First-principles data

In experiments on Ba3GeO (Pnma), the optical gap is 0.58 eV (at an unstated temperature, by diffuse reflectance, on a polycrystal) and the band gap is 0.58 eV (orthorhombic inverse perovskite, ceramic, 300 K, diffuse reflectance). According to HSE06, orthorhombic antiperovskite Ba₃GeO has a calculated direct band gap of 0.58 eV and a calculated band gap with SOC of 0.57 eV. At the HSE06 level, ScGeTe₃ in R3̄, #148 shows a calculated direct band gap of 1.45 eV and a calculated band gap with SOC of 0.71 eV. According to HSE06, TlAgF₂ in R3̄m, #166 has a calculated direct band gap of 2.96 eV. At the HSEsol level, Zn₃BeTe₄ in P4̄3m, #215 shows a calculated direct band gap of 2.73 eV, a calculated band gap with SOC of 2.40 eV, a ρ_calc of 5.63 g/cc and a formation energy with respect to competing phases of 14 meV atom⁻¹. Measurements on CuAlS2 (I-42d) find a band gap of 3.5 eV (chalcopyrite, direct) and a density of 3.45 g/cm³. According to HSE06+D3, chalcopyrite copper aluminium disulphide has a calculated direct band gap of 3.13 eV, a ρ_calc of 3.58 g/cc and a formation energy with respect to competing phases of -50 meV atom⁻¹. At the HSE06 level, Ga2Al4CrV4SiO24 in P1 shows a calculated direct band gap of 2.78 eV. In the lab, SrLaCuS3 (alloy, Pnma) shows a band gap of 1.86 eV (diffuse reflectance). At the HSE06 level, SrLaCuS₃ in Pnma, #62 shows a calculated direct band gap of 2.39 eV and a calculated band gap with SOC of 2.39 eV. At the HSE06 level, Ge₂WN₄ in P6₃/mmc, #194 shows a calculated direct band gap of 2.37 eV and a calculated band gap with SOC of 1.45 eV.